r²SCAN gives zirconium germanate [I-4m2] (external pressure of 6 GPa) a harmonic mean of the directional hole effective masses of 4.571 m_0.
PBEsol gives MoN3W2 [Immm] (remark: doubtful: it includes the strain energy of another functional's geometry) a ΔH_f of -0.3 eV per atom.
AM05 predicts that AuScSi [P-6m2] (remark: doubtful: the average over energy may be far from the value at the Fermi level itself, and can even change the other way) has an electronic density of states near the Fermi level (within about 0.2 eV) of 0.357 states/eV per atom.
PET-OMat-S (machine-learned potential) gives CdMg2O4Zn [P3m1] ((11-20) in-plane biaxial strain of -2%) a volume per atom of 13 A^3/atom.
In the lab, NbSi2 (P6422) shows a C33 of 468 GPa (single crystal, resonant ultrasound spectroscopy) and a C44 of 145.3 GPa (single crystal, resonant ultrasound spectroscopy). PBE predicts that C40 NbSi2 [P6422] has an elastic stiffness coefficient c33 of 441.1 GPa and an elastic stiffness coefficient c44 of 133.1 GPa.
PBEsol gives Cu2TeSe [P-6m2] a density of 6.324 g/cm^3, an average nearest-neighbor distance of 2.437 angstrom, an a of 4.120 angstrom, a c-axis lattice parameter of 17.88 angstrom and a first-shell ⟨d⟩ at the Te site of 2.496 angstrom.
LDA gives Al6As3PSb2 [Cm] (remark: doubtful: it includes the strain energy of another functional's geometry) a ΔH_f of -0.3 eV per atom.
PBE+D3(BJ) gives InSb3SeTe5 [Cm] (in the unit cell of BiSb3SeTe5) an average nearest-neighbor distance of 2.843 angstrom and an average In-site bond length (3 nearest neighbors) of 2.742 angstrom.
When PdSe2 (Pbca) is measured, the volume is 21.20 Å³/atom (diffraction). PET-MAD-S 1.6 (machine-learned potential) gives pyrite palladium diselenide a volume per atom of 20 A^3/atom.
r²SCAN predicts that Ba3O9TaTi2 [P4/mmm] ((001) in-plane biaxial strain of +1%) has a volume per atom of 13 A^3/atom.
PBEsol gives CoAg [P-6m2] (-3% biaxial strain in the (11-20) plane, other dimensions held) an average nearest-neighbor distance of 2.605 angstrom, a shortest bond length from Co to its first coordination sphere of 2.605 angstrom and a distance from cobalt to the furthest atom in its first coordination sphere of 2.664 angstrom.
PBE predicts that an atomically thin sheet of tungsten dioxide has a lowest optical phonon frequency at Γ (imaginary shown as negative) of 474.9 cm^-1.
LDA gives HgMoTa2 [Fm-3m] a ΔH_f of 0.3 eV per atom.
r²SCAN gives ordered HgS0.5Se0.5 [P-4m2] (-0.5% [001] uniaxial strain) a volume per atom of 28 A^3/atom.
Experimentally, unstrained Si3N4 (P63/m) has a volume of 10.39 Å³/atom (150 K, diffraction). GFN1-xTB (tight binding) predicts that beta-silicon nitride ((11-20) in-plane biaxial strain of +1.6%) has a volume per atom of 12 A^3/atom.
PBE+D3(BJ) gives W3MoS6Te2 [Pm] (+1.5% biaxial strain in the (001) plane) a harmonic mean of the directional hole effective masses of 0.746 m_0, an E_strain of 6.123 meV per atom and an average of the two in-plane principal stresses (tension taken as positive) of 3.433 GPa.
PBEsol gives Hg3MgSe2Te2 [P3m1] a ΔH_f of -0.4 eV per atom.
RPBE gives AuAg2In [P3m1] a volume per atom of 20 A^3/atom.
r²SCAN gives HfZrTiN3 [P-3m1] (P-3m1 order with 33% unlike pairs) (remark: doubtful: it includes the strain energy of another functional's geometry) a ΔH_f of -2.0 eV per atom.
PBE0@PBE predicts that ordered MoS0.25Se1.75 [Cm] (external pressure of 4 GPa) has a calculated E_g (direct) of 2.188 eV.
PBE predicts that 3R-calcium digermanide has a basal-plane resistivity scaling figure of merit (ρ_0λ) of 76.46 10⁻¹⁶ Ω m² and a product of resistivity and electron mean free path along the c direction of 50.18 10⁻¹⁶ Ω m².
PBE predicts that BaCaHf2O6 [I-42m] (remark: doubtful) has a harmonic mean of the directional hole effective masses of 1.317 m_0.
PBE+U predicts that BiMn2O6Sb [R3] (FM) has a maximum site-projected spin moment of 4.042 μ_B.
Experiment gives WSi2 (I4/mmm) a highest zone-centre phonon of 450 cm⁻¹ (film, Raman scattering). SevenNet-l3i5 (machine-learned potential) predicts that hexagonal WSi2 [P6222] (remark: without LO-TO splitting) has a highest-frequency Γ mode without LO–TO splitting of 366 cm^-1.